First-principles data

| compound | space group | case | functional | remark | result | experiment |
|---|---|---|---|---|---|---|
| Sn$_2$Fe$_3$La | P6/mmm | +1.6% isotropic strain within the (0001) plane | WC | - | D(E) averaged from about 0.2 eV below to about 0.2 eV above E$_F$ 0.892 states/eV per atom; degree of spin polarisation around E$_F$ -17.06 %; maximum spin magnetic moment on a single atom 2.340 Bohr magnetons; E$_{strain}$ 6.044 meV/atom; mean biaxial stress (tension positive) 2.976 GPa | - |
| CuAl | R-3m | - | EAM (force field) | without LO-TO splitting | highest phonon wavenumber at q = 0 (without LO–TO splitting) 303 cm-1 | - |
| Ba2Hf2N3F3 | P-4m2 | - | DFT (PBE) | - | a 4.243 Å; unit-cell edge length c 8.801 Å; theoretical density 7.658 g/cm³; mean nearest-neighbour distance 2.297 Å | - |
| Mn$_3$Zn$_2$O$_5$ | I4/mmm | - | MACE-MPA-0 (machine-learned potential) | without LO-TO splitting | highest phonon wavenumber at q = 0 (without LO–TO splitting) 413 cm-1 | - |
| potassium hexabromoselenate(IV) | Fm-3m | +2.25% isotropic strain within the (001) plane | DFT (PBEsol) | - | mean atomic volume 31 A^3/atom | unstrained K2SeBr6 (Fm-3m): volume = 30.91 Å³/atom (diffraction) |
| Sr4P2O | I4/mmm | on the lattice of Sr4As2O | LAK | - | calculated smallest direct gap 1.880 eV | - |
| Ti3Pd4NiSi8 | Pm | - | LAK | - | calculated band gap 0.0 eV | - |
| InScYN$_3$ | P3m1 | - | DFT (PBE) | - | static dielectric constant ε$_0$ 52 | - |
| chromium aluminium carbide MAX phase | P6$_3$/mmc | - | DFT (PBEsol) | - | E$_f$ -0.2 eV atom⁻¹ | - |
| Pb$_2$AsTaO$_6$ | Pmm2 | - | DFT (PBEsol) | - | a 4.028 Å; lattice constant b 8.200 Å; unit-cell edge length c 4.330 Å; theoretical density 8.896 g/cm³; mean nearest-neighbour distance 2.005 Å | - |
| zirconium(IV) silicate | Cmmm | - | DFT (PBE) | - | E$_f$ -2.8 eV atom⁻¹ | ZrSiO4 (zircon, I41/amd): formation enthalpy = -2033.4 kJ/mol |
| Ni$_3$YSr$_2$O$_8$ | P4/mmm | - | DFT (r2SCAN) | - | magnetic moment per atom 0.2 μ_B/atom | - |
| ordered Ga$_{0.25}$Al$_{0.75}$N | Pm | +0.75% isotropic strain within the (001) plane | DFT (PBEsol) | without LO-TO splitting | highest phonon wavenumber at q = 0 (without LO–TO splitting) 719 cm-1 | - |
| ordered Ta$_{0.5}$Nb$_{0.5}$ | Cmmm | - | SevenNet-l3i5 (machine-learned potential) | without LO-TO splitting | highest phonon wavenumber at q = 0 (without LO–TO splitting) 185 cm-1 | - |
| HgNa$_2$GeO$_4$ | Pmm2 | - | DFT (PBEsol) | without LO-TO splitting | highest phonon wavenumber at q = 0 (without LO–TO splitting) 594 cm-1 | - |
| SnGeSe4 | I-4 | - | RPBE | - | calculated smallest direct gap 1.590 eV | - |